Computed values

## orthorhombic Sr₄In₂Au₆Sn₃Ge₅ (Fmm2)
PET-OMAD-S (machine-learned potential) results
polycrystalline shear wave velocity: 1.479 km/s
Debye temperature from elastic wave velocities: 174.8 K

## orthorhombic Cu₂SiS₃ (Cmc2₁), Co substitutional on Si (Co_Si), 25% Co-doped
PBEsol results
remark: doubtful: the moment doesn't fit the electron count, so bands are partly filled on this k-mesh
cell spin magnetic moment: 1.437 Bohr magnetons
max. atomic spin moment m_s: 1.117 Bohr magnetons

## orthorhombic SrCa₂WN₄ (Pmn2₁), K substitutional on Sr (K_Sr), site fraction 1/4
r2SCAN+D3(BJ) results
remark: doubtful: it includes the strain energy of another functional's geometry
energy of substitution: 3.51 eV

## tetragonal NiZnAl₄ (I4₁/amd)
SevenNet-l3i5 (machine-learned potential) results
remark: without LO-TO splitting
top zone-centre optical mode: 327 cm^-1

## Be2CuGaSe4 (I-42m)
PBEsol results
incompressibility: 76 GPa

## CrMnAl2 (P4mm), (110) surface, 8.2 Å film
HSEsol results
theoretical E_gap: 0.00 eV

## wurtzite GaP, Nb substitutional on Ga (Nb_Ga), site fraction 1/18
DD-RSH-CAM results
theoretical largest gap near E_F: 1.468 eV
theoretical energy gap between occupied and unoccupied states: 1.468 eV
cell spin magnetic moment: 2 Bohr magnetons
max. atomic spin moment m_s: 1.313 Bohr magnetons
measured: GaP (P63mc): band gap = 2.19 eV (nanostructure, film, 10 K, photoluminescence excitation)

## MgPd6Zn5 (Cmmm), (010) surface, 12.3 Å film
r2SCAN+D3(BJ) results
average DOS within approximately ±0.2 eV of the Fermi level: 0.391 states/eV per atom

## orthorhombic Mn₂Pd₅Sb (Pbam), neutral Sb-on-Mn antisite defect (Sb_Mn), supercell of 32 atoms
PBEsol results
average DOS within approximately ±0.4 eV of the Fermi level: 0.484 states/eV per atom
spin polarisation near the Fermi level: -2.11 %
cell spin magnetic moment: 4.709 Bohr magnetons
max. atomic spin moment m_s: 4.053 Bohr magnetons

## FeRhCu2 (I-4m2), (100) surface, 3.7 Å film
r2SCAN results
average DOS within approximately ±0.2 eV of the Fermi level: 0.644 states/eV per atom
max. atomic spin moment m_s: 3.378 Bohr magnetons

## monoclinic RbTlCdSe₂ (C2/m), (010) surface, 8.8 Å thin film
HSE06 results
E_vac − E_VBM: 4.49 eV

## baddeleyite TiO₂, Sb substitutional on Ti (Sb_Ti), site fraction 1/8
vdW-DF2 results
theoretical largest gap near E_F: 2.163 eV
theoretical energy gap between occupied and unoccupied states: 0.000 eV
measured: undoped TiO2 (anatase, I41/amd): band gap = 3.2 eV

## monoclinic In₅Ga₂P₆As (Cm), Cd substitutional on In (Cd_In) (site 1 of 5), 10% Cd-doped
r2SCAN results
unit-cell parameter a: 13.55 angstrom
cell length b: 4.081 angstrom
unit-cell parameter c: 12.43 angstrom
average bond length at the dopant site (4 nearest neighbors): 2.569 angstrom
relative change in volume per atom: -0.262 %

## trigonal CoAgAl₂ (P-3m1)
r2SCAN-L results
remark: doubtful
avg. Fermi velocity v_F: 5.075 10⁵ m/s

## tetragonal YbAg₂Si₂ (I4/mmm)
rMS-RPBEl results
average DOS within approximately ±0.4 eV of the Fermi level: 0.289 states/eV per atom

## Mg2CuAlSe4 (I-42m)
r2SCAN results
unit-cell parameter a: 5.765 angstrom
unit-cell parameter c: 11.48 angstrom

## tetragonal TaCo₃ (I4/mmm), (100) surface, 3.6 Å thin film
BEEF-vdW results
remark: doubtful: it includes the strain energy of another functional's geometry
surface energy: 2.78 J/m2

## Li2SrAsH (Cmcm)
PBEsol results
unit-cell parameter a: 4.208 angstrom
cell length b: 11.05 angstrom
unit-cell parameter c: 7.215 angstrom
volumetric mass density: 3.514 g/cm3
average nearest-neighbor distance: 2.216 angstrom
avg. distance from As to its 6 NNs: 2.577 angstrom

## rhombohedral Zn₃Ga₅ (R-3m), neutral Ga vacancy (V_Ga) (next to 6 Ga), 32-atom supercell, Ga-rich conditions
PET-MAD-S 1.6 (machine-learned potential) results
formation energy E_f: -0.16 eV

## monoclinic ZnHg₂BiI₃ (Pm)
LDA results
remark: doubtful: it includes the strain energy of another functional's geometry
heat of formation: -0.37 eV/atom

## 2H-TaSe₂, Mg substitutional on Ta (Mg_Ta), site fraction 1/8
LDA results
remark: doubtful: it includes the strain energy of another functional's geometry
energy of substitution: 1.74 eV

## rhombohedral Nb₂AuC (R3m), (11-20) surface, 9.4 Å thin film
PBEsol results
theoretical E_gap: 0.00 eV

## triclinic BaGa₂SiSe₆ (P1), neutral Se vacancy (V_Se) (site 4 of 6), supercell of 30 atoms
HSE06 results
theoretical largest gap near E_F: 2.902 eV
theoretical energy gap between occupied and unoccupied states: 2.902 eV
measured: undoped BaGa2SiSe6 (trigonal, R3): band gap = 2.88 eV

## monoclinic ordered Sn₀.₆Si₀.₄ (Cm)
r2SCAN results
average DOS within approximately ±0.4 eV of the Fermi level: 0.068 states/eV per atom